Computed values

SnGeSe4 (space group P2/m) / rev-vdW-DF2 (remark: doubtful) / density of states within about 0.2 eV of the Fermi level: 0.163 states/eV per atom
FeCo2Ni3(110) slab (space group P4mm, #99), film 6.9 angstroms in thickness / r2SCAN meta-GGA / density of states within about 0.2 eV of the Fermi level: 0.929 states/eV per atom / spin polarisation near the Fermi level: -67.43 % / largest spin moment on one atom: 3.147 μB
cubic zirconium mononitride(001) slab, film 20.5 angstroms in thickness / optB86b-vdW / density of states within about 0.2 eV of the Fermi level: 0.352 states/eV per atom
TaGeSi(0001) slab (space group P3_212, #153), film 11.1 angstroms in thickness / DFT (PBE) / density of states within about 0.2 eV of the Fermi level: 0.645 states/eV per atom
PdAuCuSn2(11-20) slab (space group P3m1, #156), film 4.4 angstroms in thickness / r2SCAN meta-GGA (remark: doubtful) / density of states within about 0.2 eV of the Fermi level: 0.357 states/eV per atom
titanium monosilicide (space group Cmmm, #65) / AM05 / density of states within about 0.2 eV of the Fermi level: 0.564 states/eV per atom
WIrO4(010) slab (space group Cmmm, #65), film 13.4 angstroms in thickness / DFT (PBE) / density of states within about 0.2 eV of the Fermi level: 0.355 states/eV per atom
VS2 (space group P-3m1) / PW91 / density of states within about 0.2 eV of the Fermi level: 0.686 states/eV per atom / mean Fermi velocity: 3.402 10⁵ m/s
AgCuNiSn, (110) film, about 9 Å thick / r2SCAN+SOC / density of states within about 0.2 eV of the Fermi level: 0.440 states/eV per atom
WMoN2 (space group P-3m1), (10-10) surface, 9.8 Å film / r2SCAN+D3(BJ) / density of states within about 0.2 eV of the Fermi level: 0.371 states/eV per atom
dhcp Al (space group P63/mmc) / r2SCAN meta-GGA / density of states within about 0.2 eV of the Fermi level: 0.369 states/eV per atom / mean Fermi velocity: 13.47 10⁵ m/s
CoPd (space group R-3m) / DFT (PBEsol) / density of states within about 0.2 eV of the Fermi level: 1.171 states/eV per atom / mean Fermi velocity: 3.385 10⁵ m/s / spin polarisation near the Fermi level: -75.23 % / largest spin moment on one atom: 2.019 μB [experiment: Co0.5Pd0.5 (alloy, Fm-3m): ordered moment = 1.97 μB (for Co, magnetic diffuse neutron scattering)]
MnP-type chromium monophosphide(100) slab (space group Pnma, #62), film 10.6 angstroms in thickness / optB88-vdW (remark: doubtful) / density of states within about 0.2 eV of the Fermi level: 0.939 states/eV per atom
CoNi2Si6 (space group Immm, #71) / DFT (PBEsol) / density of states within about 0.2 eV of the Fermi level: 0.146 states/eV per atom
Sn3Si (space group I-42d), (110) surface, 5.6 Å film / rev-vdW-DF2 / density of states within about 0.2 eV of the Fermi level: 0.507 states/eV per atom
ordered Ta0.5Nb0.5Al3(010) slab (space group C2/m, #12), film 9.6 angstroms in thickness / r2SCAN meta-GGA / density of states within about 0.2 eV of the Fermi level: 0.394 states/eV per atom